First-principles data

Compound; Space group; Case; Method; Remark; Result; measured
Pd₃Nb₃Ti₃Zr₂Hf; #35; -; optPBE-vdW; -; formation energy per atom -0.33 eV/atom; -
Co₂GdSi₂; #139; -; PBEsol+SOC; -; "density of states within about 0.4 eV of the Fermi energy 0.631 states/eV per atom; largest local magnetic moment (spin contribution) 6.780 μ_B; highest atom-resolved orbital moment mL in absolute value 0.023 μ_B"; -
Al₂In₂PAs₃; #156; +2.4% biaxial strain parallel to (10-10); DFT-LDA; -; calculated Eg^dir 0.149 eV; -
Ge2Si; I4/mcm; -; DFT (PBEsol); -; cell volume per atom 17.4 Å³ per atom; -
NiNbTi₂; #123; -; HISS; doubtful: it relaxed to a cell whose proportions differ from the given one's by over 8%; lowest ω_opt(Γ) (< 0 if imaginary) 136.5 1/cm; -
Fe₂CaI₆; #12; -; rVV10; -; formation energy per atom -0.91 eV/atom; -
In₂ZnLaAl; #119; -; PBEsol+D3(BJ); -; density of states within about 0.2 eV of the Fermi energy 0.340 states/eV per atom; -
Pb₄GeSn₃; #35; uniaxially strained by +2.4% along [001]; DFT (PBEsol); without LO-TO splitting; top zone-centre optical mode 187 1/cm; -
Cr₃VS₆; #148; -; DFT-LDA; not the ground state; magnetization M 1.04 μB/atom; V0.25Cr0.75S1.5 (alloy, R-3): saturation moment per atom = 0.092 μB (5 K, SQUID)
Ga₂Ag₂Sc; #139; -; HSE12s; doubtful: the cell is unstable against strain in DFT; "second-order elastic constant C11 45.74 GPa; second-order elastic constant C12 136.7 GPa; second-order elastic constant C13 69.57 GPa; second-order elastic constant C33 124.5 GPa; second-order elastic constant C44 30.82 GPa"; -
Cs4Cu4Te3Se; Cm; -4.5% uniaxial strain along [100]; GW (G0W0@PBEsol); -; calculated band gap 2.50 eV; -
AlScN₂; #25; -; DFT-LDA; doubtful: it includes the strain energy of another functional's geometry; formation energy per atom -1.86 eV/atom; -
Nb3Mo2Ru; P4/mmm; -; DFT (PBEsol); -; cell volume per atom 16.0 Å³ per atom; -
CClF₃; #36; at 6 GPa; r²SCAN+D3(BJ); -; lowest ω_opt(Γ) (< 0 if imaginary) 62.43 1/cm; -
Rb₂PoCl₆; #87; -; SG4; -; "second-order elastic constant C11 11.19 GPa; second-order elastic constant C12 3.08 GPa; second-order elastic constant C13 3.86 GPa; second-order elastic constant C33 11.72 GPa; second-order elastic constant C44 -0.12 GPa"; -
α-VSr₂O₄; #139; -; r2SCAN meta-GGA; without LO-TO splitting; top zone-centre optical mode 568 1/cm; highest zone-centre phonon = 612 cm⁻¹ (tetragonal K2NiF4-type, ceramic, 13 K, infrared reflectivity)